r2SCAN+rVV10 gives Ag5 Cl8 (C2/m, No. 12) a V/N of 23.3 Å^3/atom.
r2SCAN+rVV10 gives RbSnP (P63mc) a V/N of 30.9 Å^3/atom.
r2SCAN predicts that Cr1 La1 Si3 (P6₃/mmc, No. 194) has a V/N of 17.9 Å^3/atom.
r2SCAN+rVV10 predicts that K2Cu(C2O4)2·4H2O (P21/c) has a V/N of 10.4 Å^3/atom.
r2SCAN gives Sb1 Zn2 (C2/m, No. 12) a V/N of 19.9 Å^3/atom.
r2SCAN+U+rVV10 predicts that Mn(NH3)2Br2 (C2/m) has a V/N of 12.7 Å^3/atom.
r2SCAN gives C1 Cu1 La1 Mn1 (P4/nmm, No. 129) a V/N of 15.7 Å^3/atom.
r2SCAN+rVV10 gives C₃H₅N₇O₅ (P2₁, No. 4) a V/N of 9.4 Å^3/atom. In the lab, it shows a volume of 9.74 Å³/atom (90 K, diffraction).
r2SCAN predicts that Ga1 Pu1 (Immm, No. 71) has a V/N of 22.2 Å^3/atom.
r2SCAN predicts that Co1 La2 Y1 (Pnma, No. 62) has a V/N of 28.9 Å^3/atom.
r2SCAN gives BaCaLa2Rh (P4/mmm) a V/N of 38.6 Å^3/atom.
r2SCAN gives Ca2 O6 Pu1 (Pnnm, No. 58) a V/N of 16.2 Å^3/atom.
r2SCAN+U predicts that Mn2 O7 Ti2 (C2/m, No. 12) has a V/N of 12.4 Å^3/atom.
r2SCAN gives Sc4Pd2CuAg (R-3m) a V/N of 18.1 Å^3/atom.
r2SCAN gives Li2(BH4)(NH2) (R-3) a V/N of 8.8 Å^3/atom. Experimentally, Li2(BH4)(NH2) (R-3) has a volume of 9.33 Å³/atom (298 K, diffraction).
r2SCAN gives Mn2 Na2 Se3 (C2/c, No. 15) a V/N of 24.2 Å^3/atom.